Calculated properties

SevenNet-0 (machine-learned potential) gives willemite-II Si3N4 (8 GPa) (remark: without LO-TO splitting) a highest Γ-point phonon frequency of 954 cm⁻¹. As measured, Si3N4 (beta, P63/m) at ambient pressure has a highest zone-centre phonon of 1045 cm⁻¹ (ceramic, 300 K, micro-Raman). PBE predicts that the zirconium hafnium silicide ZrHf3Si4 [Pm, monoclinic] (constrained to the ZrTi3Si4 lattice) has an average nearest-neighbor distance ⟨dNN⟩ of 2.511 Å and a Hf-site bond length averaged over the 7 nearest neighbours of 2.676 Å. PBE gives Ge2SiC [R3m, rhombohedral] (12 GPa) an average volume per atom of 14.2 Å3/atom. PBE gives the magnesium cadmium iron oxide Mg2CdFeO4 [P4/mmm, tetragonal] (7.5 GPa) a magnetic moment per atom of 0.37 μB per atom. PBE+D3(BJ) predicts that the Au-Cu-Sn compound AuCu3Sn4 [C2, monoclinic] (+1% (001) biaxial strain) has a near-Fermi-level density of states (DOS, window half-width ≈ 0.4 eV) of 0.336 states/eV per atom. PET-MAD-S 1.6 (machine-learned potential) predicts that the Zn-Al compound ZnAl [R-3m, rhombohedral] has an enthalpy of formation of 0.02 eV atom⁻¹. revPBE gives the potassium lanthanum hafnium sulfide KLaHf2S6 [P4/mmm, tetragonal] a min. optical phonon freq. at Γ (imag. as negative) of -97.99 cm⁻¹. PBE gives the hafnium tungsten oxide HfWO5 [Pmn21, orthorhombic] a longest W bond length in the first coordination shell of 2.168 Å. PBE gives rocksalt TiC [Fm-3m, cubic] (+1.5% (001) biaxial strain) a near-Fermi-level density of states (DOS, window half-width ≈ 0.2 eV) of 0.152 states/eV per atom, an average Fermi velocity of 5.691 10⁵ m/s, a strain-induced change in total energy of 6.405 meV atom⁻¹ and a ⟨σ∥⟩ (tension positive) of 7.928 GPa. PBE predicts that the magnesium zinc aluminum oxide MgZnAl4O8 [F-43m, cubic] ([001] axis strained uniaxially by -2%) has a ρ of 3.986 g/cm³, an average nearest-neighbor distance ⟨dNN⟩ of 1.922 Å, a shortest Mg–neighbor distance in the first coordination shell of 1.958 Å, a longest Mg bond length in the first coordination shell of 1.958 Å and a strain averaged over the two transverse directions of 0.722 %. WC predicts that rutile-type ZrO2 has a theoretical direct band gap of 3.591 eV. Experiment gives ZrO2 (monoclinic, P21/c) a smallest direct gap of 5.3 eV (electron energy loss spectroscopy). PBE gives the titanium niobium nitride TiNbN2 [P-6m2, hexagonal] (constrained to the TiMoN2 lattice) a near-Fermi-level density of states (DOS, window half-width ≈ 0.2 eV) of 0.575 states/eV per atom and an average Fermi velocity of 2.566 10⁵ m/s. MACE-MPA-0 (machine-learned potential) gives the Fe-Pt-Ni compound Fe2PtNi [R3m, rhombohedral] an enthalpy of formation of -0.01 eV atom⁻¹. PBE predicts that ilmenite-type MgGeO3 [R-3] has a ρ of 4.764 g/cm³, an average nearest-neighbor distance ⟨dNN⟩ of 1.925 Å, a unit-cell edge length a of 5.013 Å, a unit-cell edge length c of 13.93 Å and a Ge-site bond length averaged over the 3 nearest neighbours of 1.896 Å. In experiments on it, the density is 4.97 g/cm³ (ilmenite) and a = 4.937, c = 13.741 Å (298 K, X-ray powder diffraction). r2SCAN predicts that the platinum silicide PtSi [Pnma, orthorhombic] (12 GPa) has an average volume per atom of 14.3 Å3/atom. In the lab, PtSi (Pnma) at ambient pressure shows a volume of 14.95 Å³/atom (diffraction). PBEsol predicts that rocksalt PbTe [Fm-3m, cubic] (3 GPa) has a theoretical direct band gap of 0.512 eV. Measurements on PbTe (rocksalt, Fm-3m) at ambient pressure find a smallest direct gap of 0.32 eV (300 K).